vdW-DF-C09 predicts that a sheet of LuLaTe6 (+0.75% biaxial strain in its plane) (remark: doubtful) has a density of states within about 0.2 eV of the Fermi energy of 0.291 states/eV per atom.

vdW-DF2 gives O₅SiW [I4mm, no. 107] (at a pressure of 1.5 GPa) a V/N of 15 Å³/atom.

MACE-MPA-0+D3(BJ) (machine-learned potential) predicts that Cd₇HgS₆Te₂ [P3m1, no. 156] (+1% isotropic strain within the (0001) plane) has a V/N of 28 Å³/atom.

r2SCAN predicts that GaIn₂SeTe₂ [Immm, no. 71] (uniaxially strained by -3% along [010]) has a lattice parameter along the a axis of 4.226 Å, a lattice parameter b of 5.925 Å, a lattice constant c of 12.77 Å, a crystallographic density Dx of 6.581 g cm⁻³, an avg. NN distance rNN of 2.935 Å and a distance from gallium to the closest atom in its first coordination shell of 2.962 Å.

PBE gives cubic BaO₃Zr [Pm3̄m, no. 221] (uniaxially strained by -1% along [111]) a computed Eg (direct) of 3.294 eV. In experiments on unstrained BaO3Zr (cubic perovskite, Pm-3m), the smallest direct gap is 5.3 eV (Gamma-Gamma).

PBEsol predicts that Co₃Cu₃Pt₂ [P4mm, no. 99] (-1% isotropic strain within the (001) plane) has a relative change in the (001) interplanar spacing of 1.276 %.

PBE predicts that CeOTe [F4̄3m, no. 216] (remark: doubtful) has an electron effective mass of 3.63 m_0.

revPBE gives CaF2 [Fm-3m] (+6.75% shear strain between [001] and [110]) a static dielectric constant of 10. When unstrained CaF2 (Fm-3m) is measured, the static permittivity is 6.64 (303 K).

HSE06@PBE gives CdMg₃O₄ [Amm2, no. 38] a computed bandgap of 3.2 eV.

PBEsol gives AlGaSb₂ [P3m1, no. 156] (-1% isotropic strain within the (101̄0) plane) a lattice constant c of 21.01 Å, a crystallographic density Dx of 4.963 g cm⁻³, an avg. NN distance rNN of 2.637 Å, a distance from gallium to the closest atom in its first coordination shell of 2.625 Å, a first-shell Ga bond distance (max.) of 2.651 Å and a relative change in the (101̄0) interplanar spacing of 0.669 %.

MACE-MPA-0 (machine-learned potential) gives CoNi₂RuSi₄ [Pm, no. 6] (remark: without LO-TO splitting) a top zone-centre optical mode of 384 cm⁻¹.

PET-OMat-S (machine-learned potential) gives HfNbSi₄Ti₂ [Pmmm, no. 47] (+0.8% isotropic strain within the (100) plane) an elastic strain energy of 1.189 meV/atom and a mean in-plane stress σ∥ (positive = tensile) of 1.504 GPa.

PBEsol predicts that AuCoGeSi [Pmn2₁, no. 31] (-1.2% isotropic strain within the (010) plane) has a first-shell Au bond distance (max.) of 2.902 Å and a relative change in the (010) interplanar spacing of 1.394 %.

PBE predicts that TiCoAl2 [Fm-3m] has a formation energy of -0.3 eV per atom.

r2SCAN gives zincblende HgSe a crystallographic density Dx of 7.852 g cm⁻³, an avg. NN distance rNN of 2.678 Å, a lattice parameter along the a axis of 6.184 Å and an average of the 4 shortest interatomic distances from the Se site of 2.678 Å. Measurements on HgSe (F-43m) find a density of 8.2 g/cm³ (zincblende, 300 K) and a = 6.085 Å (zincblende, 300 K).

PET-MAD-S 1.6 (machine-learned potential) gives MgGa2GeN4 [I-4] (+3% biaxial strain in the (110) plane) an elastic strain energy of 24.70 meV/atom and a mean in-plane stress σ∥ (positive = tensile) of 10.94 GPa.

r2SCAN predicts that Ga₂Y [P6/mmm, no. 191] (uniaxially strained by -1.5% along [0001]) has a V/N of 21 Å³/atom. In experiments on unstrained Ga2Y (P6/mmm), the volume is 21.10 Å³/atom (diffraction).

r2SCAN predicts that CuSbS2 [R3m] (at 8 GPa) has a lattice parameter along the a axis of 3.475 Å, a lattice constant c of 22.23 Å, a crystallographic density Dx of 5.345 g cm⁻³, an avg. NN distance rNN of 2.284 Å, a distance from antimony to the closest atom in its first coordination shell of 2.657 Å and a first-shell Sb bond distance (max.) of 2.714 Å. Measurements on CuSbS2 (chalcostibite, Pnma) at ambient pressure find a density of 4.95 g/cm³.

PET-OMat-S (machine-learned potential) gives HfO₄Ti [Pc, no. 7] a V/N of 11 Å³/atom.

PBEsol predicts that InLuPd [P6̄2m, no. 189] has a density of states within about 0.2 eV of the Fermi energy of 0.625 states/eV per atom.

PET-OMat-S+D3(BJ) (machine-learned potential) predicts that Al₃Ga₅Se₈ [P3m1, no. 156] has a formation energy of -0.6 eV per atom.

r2SCAN predicts that ReO3-type O₃W has a V/N of 14 Å³/atom. In experiments on O3W (P21/c), the volume is 13.22 Å³/atom (diffraction).

PBEsol predicts that In2GaScN4 [Pm] (on the lattice of In2GaAlN4) has an electron effective mass of 0.19 m_0.

PBE predicts that C15 MgZn₂ has a wavenumber of the lowest-lying optical phonon at the Brillouin zone centre (negative if imaginary) of 70.00 cm⁻¹.

GLLB-SC predicts that MgO₂Zn [P3m1, no. 156] (+3% isotropic strain within the (0001) plane) (remark: doubtful) has a directional harmonic mean hole mass ⟨1/mh*⟩⁻¹ of 1.014 m_0.

LDA predicts that GeNiPdSi [Pmn2₁, no. 31] has a computed bandgap of 0.0 eV.

PET-OMat-S (machine-learned potential) gives AgRe [Cmmm, no. 65] a V/N of 16 Å³/atom.

PBE+U predicts that Fe₃Li₄Mn₅O₁₆ [Cm, no. 8] has a lattice parameter along the a axis of 10.27 Å, a lattice parameter b of 5.838 Å, a lattice constant c of 9.518 Å and a conventional unit cell angle β of 92.30 °.

PBEsol predicts that β-Ge₃N₄ [P6₃/m, no. 176] has a lattice parameter along the a axis of 8.094 Å, a lattice constant c of 3.098 Å, a crystallographic density Dx of 5.176 g cm⁻³, an avg. NN distance rNN of 1.846 Å, a distance from germanium to the closest atom in its first coordination shell of 1.843 Å and a first-shell Ge bond distance (max.) of 1.859 Å. As measured, Ge3N4 (P63/m) has a = 8.038, c = 3.074 Å (powder). As measured, Ge3N4 (phase not stated) has a density of 5.2 g/cm³.

LDA predicts that IrNiSi [F4̄3m, no. 216] has a density of states within about 0.2 eV of the Fermi energy of 0.775 states/eV per atom and an average band velocity magnitude at EF of 3.763 10⁵ m/s.

PET-MAD-S 1.6 (machine-learned potential) predicts that beta-N₂SZr₂ has a V/N of 15 Å³/atom. In the lab, it shows a volume of 14.47 Å³/atom (diffraction).

r2SCAN predicts that HgPbSe₂ [R3̄m, no. 166] (at a pressure of 1 GPa) has a lattice parameter along the a axis of 4.217 Å, a lattice constant c of 20.28 Å, a crystallographic density Dx of 9.023 g cm⁻³, an avg. NN distance rNN of 2.929 Å and an average of the 6 shortest interatomic distances from the Se site of 2.966 Å.